Calculated properties

tetragonal AsCo₂PSr (I4mm), Zn_Co, sublattice concentration 1/10 by PBEsol+DMFT → largest lasting moment of a d shell in the paramagnet 0.316 μB, largest instantaneous moment of a d shell 1.417 μB
corundum-type In2O3 (R-3c), (11-20) surface, 5.5 Å film by MACE-MPA-0 (machine-learned potential) → surface energy 1.16 J/m2
orthorhombic yttrium sesquisulfide (Pnma) by HSE06 → volume 21.5 Å³/atom [expt.: Y2S3 (P21/m): volume 23.57 Å³/atom (293 K, diffraction)]
AuCuF6 (R-3) by r2SCAN → volume 13.8 Å³/atom
Mn2Pt5Zn (Pbam), (100) surface, 5.4 Å film by PBEsol → work function 4.75 eV
CsNaHgS2 (C2/m), neutral Na interstitial, 30-atom cell, from the pure elements by r2SCAN → formation energy 0.77 eV
monoclinic CGe₆Si₅ (Pm) by r2SCAN+SOC → density of states within about 0.4 eV of the Fermi level 0.052 states/eV per atom
trigonal AuIn₃Rh₂Y₃ (P31m), neutral v_Rh, cell size N_atoms = 27 by HISS → density of states within about 0.4 eV of the Fermi level 0.500 states/eV per atom
tetragonal PdPt₂Ti₂ (1 0 0) surface (P4/mbm), slab thickness = 7.3 Å by LDA (remark: doubtful: it includes the strain energy of another functional's geometry) → surface energy 2.65 J/m2
hexagonal CSb₃Zr₅ (P6₃/mcm), Ti_Zr (17-fold site), sublattice concentration 1/20 by r2SCAN → lattice constant a 8.399 Å, lattice constant c 5.862 Å, mean distance from the doped site to its 2 nearest neighbours 2.096 Å, change in volume per atom -0.328 %
trigonal zinc(II) sulfide (P3m1), Se_Zn (site 1 of 8), sublattice concentration 1/24 by PET-OMat-S (machine-learned potential) → substitution energy 3.50 eV
ZrTiO4 (Pmc21) by PBEsol (remark: doubtful: the cell and its end members may not have kept one structure) → energy of mixing from TiO2 and ZrO2 in the Pnma structure 34.45 meV/atom